Simulation summary

1. ZrPdSi (P-62m): PBEsol+DMFT calculated E_g 0.00 eV
2. Ir₂ErSi₂ (I4/mmm): MACE-MPA-0 (machine-learned potential) formation energy per atom -1.08 eV/atom
3. Sn₃Cu₂ (R3̄c): GGA-PBEsol formation energy per atom 0.01 eV/atom
4. HfTe, (11-20) film, about 7 Å thick, with Se for the outermost Te: HSE (remark: doubtful: this k-mesh is coarse for a metal) E_vac − E_VBM 3.58 eV
5. KNbO3 (R-3): AM05 (remark: doubtful: it includes the strain energy of another functional's geometry) formation energy per atom -2.57 eV/atom [experimental value: KNbO3 (orthorhombic perovskite, Amm2): formation enthalpy = -1336 kJ/mol (powder, 298 K, oxide melt solution calorimetry with thermochemical cycle)]
6. Rh₂Lu Laves phase, neutral point defect V_Lu, 24-atom cell, Lu-rich: r²SCAN formation energy E_f 3.14 eV
7. GaLaSe₂ (Pmn2₁), neutral point defect Hᵢ, 32-atom cell, from the pure elements: r2SCAN+D3(BJ) formation energy E_f 0.98 eV
8. MgCdHg2Te4 (I-42m), Zn substituting for Hg, 1 in 8: DFT-LDA (remark: doubtful: it includes the strain energy of another functional's geometry) substitutional energy -0.29 eV
9. γ-H₄NI, point defect S_I, 1 in 8: r2SCAN+D3(BJ) calculated maximum gap around the Fermi energy 2.557 eV, calculated E_gap (HOMO-LUMO) 1.404 eV
10. AlIn₃Sc₂N₆ (Cm), neutral point defect Nᵢ, 24-atom cell: GGA-PBEsol (remark: doubtful: the moment doesn't fit the electron count, so bands are partly filled on this k-mesh) net spin magnetization integrated over the cell 0.875 μ_B, largest single-site spin moment (m_max) 0.204 μ_B
11. VMo₃S₆Se₂ (Pm): HSE06+D3(BJ) DOS within ~0.4 eV of E_F 0.210 states/eV per atom
12. Sc₈Se₃S₄ (C2/m): HSE DOS within ~0.4 eV of E_F 0.382 states/eV per atom
13. CaSb2F12 (P-1), sheet, 1 layer: DFT-LDA formation energy per atom -2.68 eV/atom
14. SnPd₂La₂, (100) film, about 12 Å thick (on the ordered crystal's own axes), with Lu for the outermost La: GGA-PBEsol average nearest-neighbor distance ⟨d_NN⟩ 2.852 Å, thickness d from the bottommost to the topmost atom 9.646 Å, first-neighbor distance from a substitutional site to the film's host atoms 2.747 Å
15. SnTiS₃Se (Pm): GLLB-SC orientationally averaged effective hole mass (harmonic average) 0.460 m_e
16. Se (selenium) (C2/c): r2SCAN+D3(BJ) (remark: doubtful: it relaxed to a cell whose proportions differ from the given one's by over 8%) orientationally averaged effective hole mass (harmonic average) 0.298 m_e, VRH shear modulus G 8.22 GPa, Hill-averaged Young's modulus 20.70 GPa, Hill-averaged Poisson ratio 0.259 [experimental value: Se (amorphous): Young's modulus = 10.3 GPa (293 K), Poisson's ratio = 0.33; Se (hexagonal, P3121): shear modulus = 9.2 GPa (300 K, Voigt-Reuss-Hill average of measured single-crystal constants); Se (trigonal, P3121): hole mass = 1.4 m_e (density-of-states)]